formula & space group & system & theory & remark & result & expt. \\
\hline
RhCu8 & I4/mmm & (110) surface & r2SCAN meta-GGA & - & E$_{surf}$ 1.76 J m-2 & - \\
SiSeS & P2$_1$/c, monoclinic & - & diffusion Monte Carlo on cohesion (with LDA's fixed nodes, against r2SCAN+rVV10) & - & DMC correction to E$_{coh}$ -0.11 eV atom⁻¹ & - \\
K$_2$B$_{12}$H$_{12}$ & Fm-3, cubic & - & HSE06 hybrid DFT & - & computed E$_g$ (direct) 6.90 eV & - \\
Ti3B4 & Immm & - & r2SCAN meta-GGA & - & theoretical density 4.58 g/cm3; energy above the lowest-energy combination of other phases -3 meV per atom; atomisation energy per atom 6.54 eV atom⁻¹; density of states at the Fermi energy 0.30 per eV per atom & density = 4.558 g/cm³ (X-ray density) \\
Mn$_2$Ga$_5$ & P4/mbm, tetragonal & - & r2SCAN meta-GGA & the magnetic order is undecided & net spin moment 0.73 μB/atom & saturation moment per atom = 0.3871 μB (magnetisation measurement) \\
CaYRh4 & F-43m & - & r2SCAN meta-GGA & - & net spin moment 0.00 μB/atom & - \\
Hf2ZrGeO8 & I-42m & - & r2SCAN+rVV10 & - & volume per atom 10.8 Å3/atom & - \\
D0a TiCu$_3$ (102) surface & - & - & r2SCAN meta-GGA & - & E$_{surf}$ 2.09 J m-2 & - \\
KMgP (0001) surface & P6$_3$/mmc, hexagonal & - & r2SCAN meta-GGA & may be polar & E$_{surf}$ 0.73 J m-2 & - \\
Cu$_2$InSe$_2$S (110) surface & Cmc2$_1$, orthorhombic & - & r2SCAN meta-GGA & - & E$_{surf}$ 0.44 J m-2 & - \\
Zn2Ge2AsP3 & C2 & - & r2SCAN meta-GGA & - & E$_{form}$ -0.27 eV atom⁻¹ & - \\
Sr$_3$P$_6$O$_6$N$_8$ & P-3, trigonal & - & r2SCAN meta-GGA & - & net spin moment 0.00 μB/atom & - \\